zinc-blende cadmium(II) telluride | PW91 | cell volume per atom: 36.3 Å³/atom [experiment: volume = 34.01 Å³/atom (diffraction)]
CaSiGe (R3m), antimony incorporated on the germanium sublattice (Sb(Ge)), doped with 12.5% antimony | r²SCAN | lattice constant a: 3.917 Å | unit cell dimension c: 15.93 Å | average bond length at the dopant site (3 nearest neighbors): 2.646 Å | volume change per atom: 1.600 %
β-Si3N4 (P63/m), (0001) surface, 4.4 Å film | PBE0@PBE | calculated energy gap: 3.41 eV [experiment: bulk Si3N4 (amorphous): band gap = 5.0 eV (stoichiometric)]
BeCl₂ (beryllium dichloride) (P3̄m1), two-dimensional structure, 1-layer slab | PBEsol+D3(BJ) | electron affinity (EA): 1.72 eV
NiCoFe (100) (I4mm), t_film = 4.9 Å | MEAM (force field) | surface formation energy: 2.12 J/m²
Ti3CrN4 (P4/mmm) | r²SCAN | D(E) averaged from about 0.4 eV below to about 0.4 eV above EF: 0.416 states/eV per atom | largest on-site spin moment: 2.673 μB
fcc gold, neutral interstitial hydrogen atom (Hᵢ), relative to the pure elements, supercell of 27 atoms | PBE (remark: doubtful: it includes the strain energy of another functional's geometry) | ΔEf: 1.12 eV
InI (indium monoiodide) (Cmcm), (001) face, t_film = 7.0 Å | LDA | calculated lowest direct band-gap energy E_dir: 2.000 eV
IrO₂ (iridium dioxide) (P4₂/mnm), fluorine incorporated on the oxygen sublattice (F(O)), 1/16 substitution | SevenNet-l3i5 (machine-learned potential) | substitutional energy: -0.35 eV
SnSe₂ (tin(IV) selenide) (I4̄2d), (110) face, t_film = 10.2 Å | HSE06@PBE | ionisation energy: 6.50 eV
Bi₄Sb₂Te₂S₇, two-dimensional structure | PET-OMAD-S (machine-learned potential) | formation energy per atom: -0.25 eV/atom
Ga₂S₂Te (100) (I4₁md), t_film = 14.5 Å | r²SCAN+rVV10 | surface formation energy: 0.70 J/m²